{"compound": "L12 PdNi₃", "space_group": "Pm-3m, #221", "method": "SevenNet-0 (machine-learned potential)", "min. optical phonon freq. at Γ (imag. as negative) [cm-1]": 148.9}
{"compound": "cubic Sn₂Rh", "space_group": "Fm-3m, #225", "measured": "Sn2Rh (I4/mcm): volume = 19.25 Å³/atom (diffraction)", "method": "WC", "volume per atom [Å^3/atom]": 21.2}
{"compound": "tetragonal SnCdAg₂Te₄", "space_group": "I-42m, #121", "method": "SCAN+rVV10", "E_form [eV atom⁻¹]": -0.17}
{"compound": "tetragonal ordered CdSe₀.₅Te₀.₅", "space_group": "I-42d, #122", "system": "P = 1.5 GPa", "method": "HSE06", "volume per atom [Å^3/atom]": 31.0}
{"compound": "Al2NP", "space_group": "Pmc21", "method": "PET-OMAD-S (machine-learned potential)", "E_form [eV atom⁻¹]": -0.85}
{"compound": "tetragonal Sc₂Sr₃O₆", "space_group": "I4/mmm, #139", "method": "SevenNet-0 (machine-learned potential)", "min. optical phonon freq. at Γ (imag. as negative) [cm-1]": 52.32}
{"compound": "Pd3Zn", "space_group": "Pm-3m", "system": "+1.5% biaxial strain in the (001) plane", "method": "WC", "remark": "without LO-TO splitting", "highest phonon wavenumber at q = 0 (without LO–TO splitting) [cm-1]": 227}
{"compound": "rhombohedral chromium(III) chloride (CrCl₃)", "space_group": "R-3c, #167", "system": "lattice fixed to that of MoCl₃", "method": "r²SCAN", "remark": "without LO-TO splitting", "highest phonon wavenumber at q = 0 (without LO–TO splitting) [cm-1]": 310}
{"compound": "La2Pd2O5", "space_group": "P42/m", "system": "+1.5% shear strain between [001] and [110]", "method": "PBEsol", "low-frequency dielectric constant": 18.7}
{"compound": "Mo2GaC", "space_group": "R-3m", "system": "on the lattice of Cr2GaC", "method": "HSE06", "density of electronic states g(E) within roughly 0.2 eV on either side of the Fermi level [states/eV per atom]": 0.770, "avg. Fermi velocity v_F [10⁵ m/s]": 4.385}
{"compound": "RbKPdC2", "space_group": "P3m1", "method": "HSE06", "E_form [eV atom⁻¹]": -0.05}
{"compound": "orthorhombic GeZr₃C₃Sn", "space_group": "Pmm2, #25", "method": "rVV10", "E_form [eV atom⁻¹]": -0.05}
{"compound": "CsZn4BiAs2", "space_group": "P4/mmm", "system": "+2% uniaxial strain along [001]", "method": "HISS", "volume per atom [Å^3/atom]": 25.8}
{"compound": "tetragonal VGeSb", "space_group": "I4mm, #107", "method": "LDA", "remark": "without LO-TO splitting", "highest phonon wavenumber at q = 0 (without LO–TO splitting) [cm-1]": 234}
{"compound": "InAlP2", "space_group": "P-4m2", "measured": "In0.5Al0.5P (zincblende random alloy, F-43m): smallest direct gap = 2.6 eV (film, low-temperature optical absorption)", "method": "HISS+SOC", "calculated energy gap [eV]": 2.40}
{"compound": "tetragonal Ti₂ZrLuP₂", "space_group": "I4mm, #107", "system": "biaxially strained by -0.75% in the (001) plane", "method": "r²SCAN+D3(BJ)", "calculated energy gap [eV]": 0.00}
{"compound": "tetragonal SnPb₂CaTe₄", "space_group": "P4/mmm, #123", "system": "biaxially strained by -2.4% in the (001) plane", "method": "r²SCAN", "remark": "without LO-TO splitting", "highest phonon wavenumber at q = 0 (without LO–TO splitting) [cm-1]": 175}
{"compound": "orthorhombic CGe₂Si₂", "space_group": "Imm2, #44", "method": "GFN1-xTB (tight binding)", "Debye temperature from elastic constants [K]": 463.0}
{"compound": "orthorhombic ZnSn₃O₄", "space_group": "Amm2, #38", "method": "mBJ", "harmonic mean of the directional hole effective masses [mₑ]": 0.806}
{"compound": "tetragonal ordered Mg₀.₈Zn₀.₂O", "space_group": "I4/mmm, #139", "system": "P = 9 GPa", "method": "PBEsol", "volume per atom [Å^3/atom]": 9.0}
{"compound": "monoclinic HgK₂SiS₃Se", "space_group": "Cm, #8", "method": "N12", "remark": "doubtful", "harmonic mean of the directional hole effective masses [mₑ]": 1.459}
{"compound": "CuAgAl2C2O2Cl8", "space_group": "P1", "method": "r²SCAN+D3(BJ)", "volume per atom [Å^3/atom]": 23.6}
{"compound": "trigonal ordered Mg₀.₂₅Zn₀.₇₅Se₀.₅Te₀.₅", "space_group": "P3m1, #156", "method": "r²SCAN", "min. optical phonon freq. at Γ (imag. as negative) [cm-1]": 31.87}
{"compound": "monoclinic ordered Tl₂PtSTe₀.₅Se₀.₅", "space_group": "Cm, #8", "method": "r²SCAN", "calculated energy gap [eV]": 0.00}
{"compound": "tetragonal PdCoZr₄", "space_group": "P4/mmm, #123", "method": "r²SCAN", "calculated energy gap [eV]": 0.00}
{"compound": "HgSnF6", "space_group": "R-3", "system": "on the lattice of HgPbF6", "method": "HSE06", "calculated minimum vertical band gap [eV]": 4.427}
{"compound": "tetragonal Pd₃V₂", "space_group": "I4/mmm, #139", "method": "BEEF-vdW", "E_form [eV atom⁻¹]": -0.18}
{"compound": "orthorhombic Pt₄MoZr", "space_group": "Pmmm, #47", "method": "LDA", "density of electronic states g(E) within roughly 0.2 eV on either side of the Fermi level [states/eV per atom]": 0.632}
{"compound": "trigonal InSc₄YN₆", "space_group": "P-3m1, #164", "method": "HSE06", "calculated minimum vertical band gap [eV]": 2.288}
{"compound": "orthorhombic Al₆P₂As₃Sb", "space_group": "Pmm2, #25", "method": "HISS", "calculated minimum vertical band gap [eV]": 1.526}
{"compound": "rhombohedral ordered Sn₀.₂₅Ge₀.₆₂₅Si₀.₁₂₅", "space_group": "R3m, #160", "method": "HSE03", "calculated energy gap [eV]": 0.00}
{"compound": "tetragonal Pt₃Mo", "space_group": "I4/mmm, #139", "method": "r²SCAN+SOC", "density of electronic states g(E) within roughly 0.2 eV on either side of the Fermi level [states/eV per atom]": 0.758, "avg. Fermi velocity v_F [10⁵ m/s]": 4.108}